DFT results

Crystal	Symmetry	Case	Functional	Remark	Result	lab value
LiRhGa2	Fm-3m	-	PBEsol	without LO-TO splitting	highest zone-center phonon frequency 396 cm-1	-
lithium cyanamide	I4/mmm, no. 139	-	PBEsol	-	hole mass (harmonic mean over directions) 1.108 m_e; shear modulus (Hill average) 15.34 GPa; Young's modulus (Hill average) 41.86 GPa; elastic constant C11 63.26 GPa; elastic constant C12 31.56 GPa	-
zinc-blende BP	F-43m	at 5 GPa	GW (G0W0@PBE)	-	computed band gap 1.9 eV	BP (F-43m) at ambient pressure: band gap 2.0 eV (300 K)
ordered Hf0.25Zr0.25Ti0.5N	P4/mmm, no. 123	-	TPSS	-	volume 11 Å³/atom	-
C11b Ti2Pd	-	-	MEAM (force field)	doubtful: it relaxed to a cell whose proportions differ from the given one's by over 8%	volume 16 Å³/atom	volume 16.00 Å³/atom (diffraction)
Ga2AlN3	I-4m2	-	optB86b-vdW	-	mean electron effective mass 0.21 m_e	-
ordered Cd0.5Zn0.5O	P-4m2, no. 115	-	PET-OMAD-S (machine-learned potential)	-	elastic constant C44 32.88 GPa; Poisson's ratio (Hill average) 0.406; longitudinal speed of sound in a polycrystal 4.946 km/s; transverse speed of sound in a polycrystal 1.965 km/s; elastic Debye temperature 276.3 K	-
zinc-blende CdTe	F-43m	-0.5% biaxial strain in the (001) plane	PBEsol	-	volume 34 Å³/atom	unstrained CdTe (F-43m): volume 34.01 Å³/atom (diffraction)
KLiSe	P4/nmm	+0.75% biaxial strain in the (110) plane	AM05	-	energy relative to the unstrained cell 0.336 meV/atom; mean in-plane stress, positive in tension 0.385 GPa	-
half-Heusler ScPdSb	-	-	PBEsol+SOC	-	computed smallest direct gap 1.166 eV	-
rock-salt lead selenide	-	-	PBEsol	doubtful	mean linear thermal expansion coefficient at 300 K 19.52 10⁻⁶/K	linear thermal expansion coefficient 19.4 10⁻⁶/K (298 K)
AlB3N4	P-43m	+2.25% shear strain between [110] and [001]	PBEsol	-	longitudinal speed of sound in a polycrystal 13.63 km/s; transverse speed of sound in a polycrystal 8.410 km/s; elastic Debye temperature 1446 K	-